{"formula": "KLiBa2Th4CO3F12", "sg": "Cmmm", "case": "(001)-oriented surface", "xc": "band alignment in G0W0 (on r2SCAN's bands)", "G0W0 ionization potential of the most stable surface [eV]": 2.18, "depth of the G0W0 quasiparticle conduction band edge below the vacuum level [eV]": -2.90}
{"formula": "GaAsO3", "sg": "Pnma", "xc": "r2SCAN meta-GGA", "net spin moment [μB per atom]": 0.00}
{"formula": "Be3VN3", "sg": "P-6m2", "case": "neutral N vacancy (Vac_N), N-rich chemical potentials", "xc": "r2SCAN meta-GGA", "defect formation enthalpy ΔHf [eV]": 3.47}
{"formula": "Mg2AlGe2P5", "sg": "P21", "xc": "HSE06 hybrid DFT", "calculated band gap [eV]": 2.11}
{"formula": "Th4N5", "sg": "R-3m", "xc": "r2SCAN meta-GGA", "modulus of rigidity [GPa]": 60, "Young's modulus E [GPa]": 160}
{"formula": "CsScO2", "sg": "P63/mmc", "xc": "QSGW with the vertex", "bandgap Eg (QSGW + vertex) [eV]": 5.39, "minimum direct band gap from QSGW with vertex corrections [eV]": 6.01}
{"formula": "Zn4Mn3Fe4O16", "sg": "Cm", "xc": "r2SCAN+U", "calculated band gap [eV]": 1.65}
{"formula": "AgZn3AlTeS4", "sg": "P1", "xc": "HSE06 hybrid DFT", "calculated band gap [eV]": 2.93}
{"formula": "Ti4TaC2N3", "sg": "Immm", "xc": "r2SCAN meta-GGA", "net spin moment [μB per atom]": 0.00}
{"formula": "Sr5Pt4Sb4Cl2", "sg": "R-3m", "xc": "a learned potential, on slabs that it relaxed and DFT didn't", "area-weighted surface energy of the Wulff shape (MLIP-relaxed slabs, no DFT relaxation) [J m⁻²]": 0.32, "Wulff area fraction of the main facet family from slabs relaxed with a machine-learning potential but not with DFT [%]": 75, "flatness of the Wulff construction from slabs optimized with a machine-learned interatomic potential and not with DFT": 5.61, "elongation of the equilibrium crystal shape from slabs relaxed with a machine-learned potential rather than DFT": 1, "Wulff shape sphericity (MLIP-relaxed slabs, no DFT relaxation)": 0.58}
{"formula": "Ba2PdSe", "sg": "R-3m", "xc": "r2SCANh", "volume [Å³/atom]": 35.8}
{"formula": "WTeS", "sg": "P63mc", "case": "(10-13)-oriented surface", "xc": "r2SCAN meta-GGA", "remark": "may be polar", "γ_surf [J m⁻²]": 0.71}
{"formula": "RbKTa2Te2O12", "sg": "Imm2", "xc": "HSE06 hybrid DFT", "calculated band gap [eV]": 4.24}
{"formula": "KBa2LaPd4", "sg": "P21/m", "xc": "r2SCAN meta-GGA", "net spin moment [μB per atom]": 0.00}
{"formula": "Be2GeO4", "sg": "R-3", "xc": "r2SCAN meta-GGA", "net spin moment [μB per atom]": 0.00}
{"formula": "Hf4Pb2C3", "sg": "P-6m2", "xc": "r2SCAN meta-GGA", "formation enthalpy [eV per atom]": -0.81}
{"formula": "AgSO4 (silver(II) sulphate)", "sg": "C2/c", "xc": "r2SCAN meta-GGA", "calculated band gap [eV]": 0.75}
{"formula": "ZnSi7P2", "sg": "I-4m2", "xc": "r2SCAN meta-GGA", "net spin moment [μB per atom]": 0.00}
{"formula": "Li5CoN3", "sg": "Pmmn", "case": "neutral N vacancy", "xc": "r2SCAN meta-GGA", "total magnetic moment difference (cell with one vacancy minus perfect cell) [μB]": 1}
{"formula": "NaCaAlTeO6", "sg": "P21", "case": "ion: Mn2+, site: Ca", "xc": "a hybrid's calculation of manganese's light (HSE06 ΔSCF on r2SCAN+U's structure, scaled to measurement)", "Mn²⁺ photoluminescence (PL) energy [eV]": 2.21}
{"formula": "TiV2O7", "sg": "C2/m", "xc": "HSE06 hybrid DFT", "calculated band gap [eV]": 2.81}
{"formula": "Mg2Zn2Ta2O9", "sg": "P-3c1", "xc": "HSE06 hybrid DFT", "volume [Å³/atom]": 10.9}
{"formula": "Ir2W3O12", "sg": "Cmm2", "xc": "r2SCAN meta-GGA", "volume [Å³/atom]": 11.7}
{"formula": "ScMo3", "sg": "P3m1", "case": "(10-10) surface", "xc": "r2SCAN meta-GGA", "γ_surf [J m⁻²]": 2.27}
{"formula": "Cu8Mo3O16(SO4)", "sg": "Pm", "xc": "HSE06 hybrid DFT", "formation energy ΔEcp relative to the most competing phases [meV per atom]": 27}
{"formula": "NaLi2BO3", "sg": "P21/m", "xc": "HSE06 hybrid DFT", "calculated band gap [eV]": 6.34}
{"formula": "CuGe8Se8", "sg": "R3m", "xc": "r2SCAN+rVV10", "formation enthalpy [eV per atom]": -0.13}
{"formula": "Zr2Fe3Co", "sg": "R-3m", "case": "(11-20)-oriented surface", "xc": "r2SCAN meta-GGA", "γ_surf [J m⁻²]": 2.41}
{"formula": "SrB4O7", "sg": "P21212", "xc": "r2SCAN meta-GGA", "formation enthalpy [eV per atom]": -2.81, "experimental value": "SrB4O7 (orthorhombic, Pmn21): formation enthalpy = -3332.6 kJ/mol (298 K)"}
{"formula": "Mg3ZnTe4", "sg": "P3m1", "xc": "r2SCAN+rVV10", "net spin moment [μB per atom]": 0.00}
{"formula": "HfN", "sg": "P63/mmc", "xc": "r2SCAN meta-GGA", "ρ [g/cc]": 13.75, "cohesive energy [eV per atom]": 7.49, "DOS at EF [per eV per atom]": 0.10, "experimental value": "HfN (Fm-3m): density = 14 g/cm³; HfN (NaCl type, Fm-3m): cohesive energy = 8.03 eV per atom"}
{"formula": "Ta2NbO7F", "sg": "Cm", "xc": "r2SCAN meta-GGA", "ρ [g/cc]": 6.16, "formation energy ΔEcp relative to the most competing phases [meV per atom]": 60, "cohesive energy [eV per atom]": 6.92}